Computed values

When Pd3PtAl3Ge [R3] is calculated with r²SCAN, the density of states within about 0.2 eV of the Fermi level is 0.215 states/eV per atom.
When L10 iron platinum is calculated with r²SCAN, the density of states within about 0.2 eV of the Fermi level is 0.571 states/eV per atom, the mean Fermi velocity is 5.830 10⁵ m/s, the spin polarisation near the Fermi level is -50.81 % and the largest spin moment on one atom is 3.194 μB. In experiments on it, the ordered moment is 2.8 μB (for Fe, by neutron diffraction, on a bulk sample).
When CoV2Se4 [C2/m] (+2% uniaxial strain along [100]) is calculated with LAK, the density of states within about 0.2 eV of the Fermi level is 0.605 states/eV per atom.
When EuSnN2 [P3m1] (-2% biaxial strain in the (10-10) plane) is calculated with GGA-PBE, the density of states within about 0.2 eV of the Fermi level is 1.089 states/eV per atom, the mean Fermi velocity is 0.895 10⁵ m/s, the spin polarisation near the Fermi level is 87.30 %, the largest spin moment on one atom is 6.322 μB, the energy relative to the unstrained cell is 4.774 meV/atom and the mean in-plane stress, positive in tension is -2.034 GPa.